Calculated properties

- MoGeSi (space group C2/c): optB88-vdW formation energy from the elements -0.09 eV atom⁻¹
- karelianite (V2O3): BLYP (remark: doubtful: it includes the strain energy of another functional's geometry) formation energy from the elements -2.49 eV atom⁻¹; vs measured: formation enthalpy = -296 kcal/mol (298 K)
- MnInCd (space group Pmmm): PBEsol total magnetic moment per atom 0.00 μ_B/atom
- MgCoNi2C (space group P4/mmm): r²SCAN formation energy from the elements -0.08 eV atom⁻¹
- K4Pd2SO5 (space group Cm): SevenNet-l3i5 (machine-learned potential) incompressibility 54 GPa
- Pt5Au (space group P4/mmm): HSE06 mean atomic volume 15.5 Å3/atom
- PbAgO2 (space group P4/mmm): HSE06 lowest ω_opt(Γ) (< 0 if imaginary) -134.7 1/cm
- CsIrS2 (space group P-3m1): PBEsol hole eff. mass (directional harmonic avg.) 0.883 m0, arithmetic mean of the Voigt and Reuss shear moduli 42.06 GPa, Young's modulus (Voigt–Reuss–Hill average) 106.9 GPa, c11 158.1 GPa, c12 52.99 GPa
- α-PbO (space group P4/nmm), +3% equibiaxial strain in (110): rVV10 mean atomic volume 21.9 Å3/atom; vs measured: unstrained PbO (P4/nmm): volume = 19.67 Å³/atom (182 K, diffraction)
- PbSnS2 (space group R-3m), +1.5% biaxial strain in the (0001) plane, other dimensions held: r²SCAN average nearest-neighbor distance 2.962 Å, shortest Sn nearest-neighbour distance 2.947 Å, largest Sn–ligand distance in the first coordination shell 2.947 Å
- CsVAs2 (space group Fd-3m): HSE06 computed band gap 0.00 eV
- Ca2Pt2Ga (space group Immm), keeping the Ca2Pt2Sn lattice: PET-MAD-S 1.6 (machine-learned potential) (remark: without LO-TO splitting) top zone-centre optical mode 201 1/cm
- Li2WOF5 (space group Cm): r²SCAN average distance from the W site to its first coordination shell 1.715 Å
- LiTaRuSn (space group F-43m): PBEsol formation energy from the elements -0.37 eV atom⁻¹
- Cu3Ni (space group Fm-3m): PBEsol (remark: doubtful: the cell is unstable against strain in DFT) c11 166.5 GPa, c12 186.0 GPa, c44 132.5 GPa
- ScZrTaO6 (space group P4_2nm): PBEsol static dielectric constant 37.4
- Nb4V2CN5 (space group P3m1): r²SCAN computed band gap 0.00 eV
- PbCd4Se5 (space group Imm2): GAM electron band mass 0.84 m0
- kesterite Cu2CdGeS4: PET-OMat-S (machine-learned potential) incompressibility 67 GPa
- MnPb4 (space group Im-3m): PBEsol mean atomic volume 28.4 Å3/atom
- AlB2N3 (space group I-4m2), at 12 GPa: WC computed lowest direct bandgap 3.563 eV
- NbIrPb (space group F-43m): evGW0@PBEsol computed lowest direct bandgap 1.964 eV
- Ti4NbMo3N4 (space group I4mm): SevenNet-l3i5 (machine-learned potential) incompressibility 278 GPa
- TaVIn (space group Imma): N12 mean atomic volume 17.0 Å3/atom
- TiV2SiC4 (space group Pmm2): r2SCAN-L formation energy from the elements -0.08 eV atom⁻¹
- HfZrSnS6 (space group Cm), +1% equibiaxial strain in (001): r2SCAN+D3(BJ) (remark: without LO-TO splitting) top zone-centre optical mode 336 1/cm
- Ir2Ni (space group P-3m1): r²SCAN lowest ω_opt(Γ) (< 0 if imaginary) 95.76 1/cm
- K2Ca2SbBi (space group P4mm): SevenNet-0 (machine-learned potential) incompressibility 16 GPa
- TiTaGe2As2 (space group P4mm): r²SCAN mean atomic volume 16.7 Å3/atom
- NbIr (space group Cmmm): r²SCAN formation energy from the elements -0.55 eV atom⁻¹
- Sn3S5Se (space group P31m), -0.75% biaxial strain in the (0001) plane: HSE06+D3(BJ) computed lowest direct bandgap 2.359 eV, total energy per atom referenced to zero strain 1.313 meV per atom, average in-plane normal stress (+ tensile, − compressive) -1.273 GPa
- Rb2NbSeBr3F2 (space group Fmm2): PBEsol (remark: doubtful) hole eff. mass (directional harmonic avg.) 1.232 m0